{"formula": "monoclinic Cu₂CdSiSe₂Te₂", "sg": "C2, no. 5", "xc": "HSE06", "volume [Å³ per atom]": 25.4}
{"formula": "orthorhombic BaLa₂O₄", "sg": "Cmcm, no. 63", "xc": "r2SCAN", "remark": "without LO-TO splitting", "highest zone-center phonon [cm⁻¹]": 516}
{"formula": "hexagonal ZrOsGe", "sg": "P6̄2m, no. 189", "xc": "BEEF-vdW", "density of states within about 0.2 eV of the Fermi level [states/eV per atom]": 0.467}
{"formula": "monoclinic ordered LiTlS₀.₅Te₁.₅", "sg": "C2, no. 5", "case": "-1% biaxial strain parallel to (001)", "xc": "MACE-MPA-0 (machine-learned potential)", "remark": "without LO-TO splitting", "highest zone-center phonon [cm⁻¹]": 350}
{"formula": "trigonal K₂Mg₂Si₂O₇", "sg": "P3̄1m, no. 162", "case": "P = 4.5 GPa", "xc": "LDA", "volume [Å³ per atom]": 10.6}
{"formula": "YIn2ScO6", "sg": "P1", "case": "on the lattice of La2YScO6", "xc": "M08-HX", "theoretical band gap [eV]": 5.86}
{"formula": "tetragonal Na₂SO₄", "sg": "I4̄2m, no. 121", "measured": "Na2SO4 (Cmcm): volume 12.57 Å³/atom (diffraction)", "xc": "PET-OMat-S (machine-learned potential)", "volume [Å³ per atom]": 16.5}
{"formula": "hexagonal NaBC", "sg": "P6₃/mmc, no. 194", "xc": "r2SCAN+D3(BJ)", "volume [Å³ per atom]": 9.4}
{"formula": "rhombohedral ordered In₀.₆Al₀.₄P₀.₄As₀.₆", "sg": "R3m, no. 160", "xc": "PBEsol", "remark": "without LO-TO splitting", "highest zone-center phonon [cm⁻¹]": 426}
{"formula": "orthorhombic ordered CsAgZn₀.₅Hg₀.₅Se₂", "sg": "C222, no. 21", "xc": "rMS-RPBEl", "remark": "doubtful: the cell and its end members may not have kept one structure", "energy of mixing from CsAgHgSe2 and CsAgZnSe2 in the I-4m2 structure [meV/atom]": -10.26}
{"formula": "ZrHf2CuN", "sg": "P4/mmm", "xc": "HSEsol+SOC", "remark": "without LO-TO splitting", "highest zone-center phonon [cm⁻¹]": 645}
{"formula": "Sn2GeSi", "sg": "P3m1", "xc": "PBEsol", "lowest optical phonon at the zone centre (negative if imaginary) [cm⁻¹]": 36.69}
{"formula": "tetragonal Pt₂CuZn", "sg": "P4/mmm, no. 123", "xc": "PBEsol", "density of states within about 0.2 eV of the Fermi level [states/eV per atom]": 0.489, "mean Fermi velocity [10⁵ m/s]": 5.492, "shear modulus (Hill average) [GPa]": 68.16, "Young's modulus (Hill average) [GPa]": 184.8, "elastic constant C11 [GPa]": 294.5, "elastic constant C12 [GPa]": 174.7}
{"formula": "tetragonal RuRh₃", "sg": "I4/mmm, no. 139", "xc": "r2SCAN+D3(BJ)-ATM", "density of states within about 0.2 eV of the Fermi level [states/eV per atom]": 1.171, "mean Fermi velocity [10⁵ m/s]": 5.038}
{"formula": "monoclinic ordered Al₀.₅Ga₁.₅S₂Te", "sg": "Cm, no. 8", "xc": "GW (G₀W₀@HSE06)", "theoretical band gap [eV]": 3.76}
{"formula": "monoclinic GaAl₃N₃Sb", "sg": "Cm, no. 8", "xc": "HSE06", "remark": "doubtful", "density of states within about 0.2 eV of the Fermi level [states/eV per atom]": 0.154}
{"formula": "tetragonal CaRuRhP₂", "sg": "I4̄m2, no. 119", "xc": "HSE06", "bulk modulus [GPa]": 146}
{"formula": "Al4Se3Po2", "sg": "C2/m", "xc": "PET-MAD-S 1.6 (machine-learned potential)", "shear modulus (Hill average) [GPa]": 29.60, "Young's modulus (Hill average) [GPa]": 75.38, "Poisson's ratio (Hill average)": 0.273, "longitudinal speed of sound in a polycrystal [km/s]": 3.974, "transverse speed of sound in a polycrystal [km/s]": 2.220, "elastic Debye temperature [K]": 257.1}
{"formula": "orthorhombic TiGa₂", "sg": "Cmmm, no. 65", "xc": "AM05", "remark": "doubtful: the cells may differ in a second way, such as a distortion that only some of them made, so their differences needn't come from the stated change", "density of states within about 0.4 eV of the Fermi level [states/eV per atom]": 0.684}
{"formula": "cubic ScNbCo₄", "sg": "F4̄3m, no. 216", "xc": "SCAN", "remark": "doubtful: it includes the strain energy of another functional's geometry", "formation energy [eV per atom]": -0.11}
{"formula": "orthorhombic Ba₂CuAgGe₆", "sg": "Amm2, no. 38", "xc": "r2SCAN", "density of states within about 0.4 eV of the Fermi level [states/eV per atom]": 0.245, "highest zone-centre vibration of the computed cell [cm⁻¹]": 204.5, "energy of mixing from BaCuGe3 and BaAgGe3 in the I4mm structure [meV/atom]": -4.456}
{"formula": "chalcopyrite CuAlS2", "sg": "I-42d", "case": "+1% uniaxial strain along [001]", "measured": "unstrained CuAlS2 (I-42d): highest zone-centre phonon 446 cm⁻¹ (single crystal, 300 K, Raman scattering)", "xc": "PBEsol", "remark": "without LO-TO splitting", "highest zone-center phonon [cm⁻¹]": 437}
{"formula": "orthorhombic Cs₂HgClBr₃", "sg": "Immm, no. 71", "xc": "r2SCAN", "remark": "without LO-TO splitting", "highest zone-center phonon [cm⁻¹]": 178}
{"formula": "MgZrF6", "sg": "Fm-3m", "xc": "PBEsol", "Poisson's ratio (Hill average)": 0.293, "longitudinal speed of sound in a polycrystal [km/s]": 6.502, "transverse speed of sound in a polycrystal [km/s]": 3.515, "elastic Debye temperature [K]": 464.3}